Calculated properties

With r2SCAN, we obtain for NbMoGe2Si2 (space group Pm) (-1.5% biaxial strain in the (001) plane) a longest Mo–X distance (X = first-shell neighbor) of 2.780 Å and an out-of-plane strain normal to (001) of 0.686 %.
Calculations on baddeleyite-type HfO2 with r2SCAN yield a computed E_g^dir of 4.655 eV. Experiment gives it a smallest direct gap of 5.61 eV (monoclinic, powder, 300 K, diffuse reflectance).
With RPBE, we obtain for ScBi2FeO6 (space group R3) a hole eff. mass (directional harmonic avg.) of 4.164 m0 and a highest spin magnetic moment among all atomic sites of 4.022 μ_B.
With HSE06@PBE, we obtain for MgZn2O3 (space group Cm) ((100)-plane biaxial strain: +2.4%) a computed band gap of 3.21 eV. Experiment gives MgZn2O3 (alloy, P63mc) a band gap of 3.99 eV (film, optical transmission).